CrBr₂ (chromium bromide) (space group #12), 2D sheet, 2 layers; LDA (remark: not the ground state); max. atomic spin moment ms: 3.907 μ_B
bcc Fe (space group #229), (001) slab, 9.9 Å film; PBE; max. atomic spin moment ms: 2.928 μ_B
HfV₂TiO₈ (hafnium vanadium titanium oxide) (space group #47); PBE; max. atomic spin moment ms: 0.831 μ_B
Zn2TiO4 (space group P4122), neutral Ti vacancy, 28-atom cell; PBEsol+U; max. atomic spin moment ms: 0.690 μ_B
CeP (space group Fm-3m); PBEsol; max. atomic spin moment ms: 0.331 μ_B; vs experimental value: ordered moment 0.8 μB (for Ce, at a low temperature)
CsCrS₂ (cesium chromium sulfide) (space group #166); RPBE; max. atomic spin moment ms: 3.060 μ_B
ordered W₀.₅Mo₀.₅S₂ (space group #187), bismuth-for-molybdenum substitution, 1 in 4; HSE06; max. atomic spin moment ms: 0.280 μ_B
MnZnSe₂ (manganese zinc selenide) (space group #160); PBEsol (remark: not the ground state); max. atomic spin moment ms: 4.178 μ_B